| Compound | Symmetry | Case | Functional | Atomic volume [Å³/atom] | experiment |
|---|---|---|---|---|---|
| Cu2CdSiS4 | I-42m | - | BLYP | 20.8 | Cu2CdSiS4 (Pmn21): volume 19.24 Å³/atom (diffraction) |
| V₃Ru₂ | #123 | -2% biaxial strain in the (110) plane | GGA-PBEsol | 12.8 | - |
| VSn₃Se₈ | #164 | - | r2SCAN+D3(BJ) | 24.6 | - |
| Ag2In4BiSbS4 | C222 | - | BEEF-vdW | 30.2 | - |
| AgAu₃Ge | #15 | - | r²SCAN | 17.7 | - |
| CsCl-type RhIn | #221 | +1.5% biaxial strain in the (001) plane | WC | 16.5 | unstrained RhIn (Pm-3m): volume 16.32 Å³/atom (diffraction) |
| Pb₆S₂SeTe₃ | #12 | - | r²SCAN | 31.1 | - |
| Pt₇In₃ | #12 | +0.8% uniaxial strain along [010] | SevenNet-0 (machine-learned potential) | 17.0 | - |
| Ta₁₁NbCr₄ | #221 | +2% uniaxial strain along [111] | r²SCAN | 16.4 | - |
| Sc₃FeO₆ | #36 | spins alternating (001) planes | r²SCAN | 11.1 | - |
| Mg₄Zn₃CdSe₈ | #5 | +4.5% uniaxial strain along [001] | HSE | 25.7 | - |
| Pb₂ZrSnO₆ | #25 | +2% biaxial strain in the (001) plane | r²SCAN | 14.5 | - |
| Al₃GaP₄S₁₂Se₄ | #1 | -0.5% biaxial strain in the (001) plane | PET-MAD-S 1.6 (machine-learned potential) | 23.8 | - |
| ScAl₃B₂N₆ | #156 | at 10 GPa | r²SCAN | 9.2 | - |
| BaAg2InSe4 | I-42m | - | HSE | 27.5 | - |
| PtNb₂S₄Se₂ | #12 | +2.4% biaxial strain in the (010) plane | rVV10 | 21.8 | - |